Formula; Space group; Case; Method; Remark; Result; lab value
LiHg2TlS4; I-42m, no. 121; P_S, 1/16 substitution; TASK; -; "calculated widest gap near the Fermi level 1.210 eV; calculated gap between filled and empty levels 0.000 eV"; -
Ge13Si3; Cm, no. 8; -; hybrid DFT (HSE06); -; "calculated widest gap near the Fermi level 0.958 eV; calculated gap between filled and empty levels 0.958 eV"; -
RbSO2H; C2/m, no. 12; -; TASK; -; "calculated widest gap near the Fermi level 5.317 eV; calculated gap between filled and empty levels 5.317 eV"; -
AgC4N3; Ima2; Cl substituting for N (site 2 of 2), 1 in 12; GW (G0W0 from r2SCAN); -; "calculated widest gap near the Fermi level 3.840 eV; calculated gap between filled and empty levels 3.840 eV"; -
SrLaAsS; R3m, no. 160; neutral Va_La, 28-atom supercell; hybrid DFT (HSE06); doubtful; calculated widest gap near the Fermi level 0.450 eV; -
Ga2AlP2As; Pmm2, no. 25; In_Al (next to 2 As and 2 P), 1/4 substitution; hybrid DFT (HSE06); -; "calculated widest gap near the Fermi level 1.995 eV; calculated gap between filled and empty levels 1.995 eV"; -
In2AlP2As; P3m1, no. 156; neutral Va_In (site 1 of 4), 48-atom supercell; hybrid DFT (HSE06); doubtful: the run may have ended in a false, metastable or unconverged electronic or spin state; "calculated widest gap near the Fermi level 0.885 eV; calculated gap between filled and empty levels 0.000 eV"; -
ScF3; Pm-3m, no. 221; -; DFT (r2SCAN); -; "calculated widest gap near the Fermi level 6.983 eV; calculated gap between filled and empty levels 6.983 eV"; -
HfS3; P21/m; Li substituting for Hf, 1 in 8; r2SCAN+D3(BJ); -; "calculated widest gap near the Fermi level 0.869 eV; calculated gap between filled and empty levels 0.000 eV"; undoped HfS3 (ZrSe3 type, P21/m): optical gap = 1.95 eV (diffuse reflectance spectroscopy)
K3SeO4F; I4/mcm, no. 140; H_F, 1/4 substitution; DFT (r2SCAN); -; "calculated widest gap near the Fermi level 2.902 eV; calculated gap between filled and empty levels 2.902 eV"; -
AgAlS2; R-3m, no. 166; Cu_Ag, 25% Cu doping; EV93; -; "calculated widest gap near the Fermi level 2.145 eV; calculated gap between filled and empty levels 2.145 eV"; undoped AgAlS2 (I-42d): band gap = 3.13 eV (single crystal, room-temperature gap)
NaZnSO4F; C2/c, no. 15; -; r2SCAN0; -; "calculated widest gap near the Fermi level 7.811 eV; calculated gap between filled and empty levels 7.811 eV"; -
Al5PSb4; I-4, no. 82; neutral Va_Al (next to 4 Sb), 40-atom supercell; HISS; -; "calculated widest gap near the Fermi level 1.035 eV; largest spin moment on one atom 0.273 μB"; -
Ti4Pt4Ge3Si; R3m, no. 160; neutral Va_Ge (site 3 of 3), 36-atom supercell; hybrid DFT (HSE06); -; "calculated widest gap near the Fermi level 0.322 eV; calculated gap between filled and empty levels 0.031 eV; net spin moment of the cell 2 μB; largest spin moment on one atom 0.303 μB"; -
GeS2; Fdd2, no. 43; Cd_Ge (site 1 of 2), 1/12 substitution; rev-vdW-DF2; -; "calculated widest gap near the Fermi level 1.833 eV; calculated gap between filled and empty levels 1.833 eV"; undoped GeS2 (amorphous): optical gap = 3.07 eV
wolframite-type MgMoO4; P2/c, no. 13; -; hybrid DFT (HSE06); -; "calculated widest gap near the Fermi level 3.959 eV; calculated gap between filled and empty levels 3.959 eV"; MgMoO4 (C2/m): optical gap = 4.97 eV (the energy at which the edge's Urbach tails converge, from 100 to 500 K, by optical absorption, on a single crystal)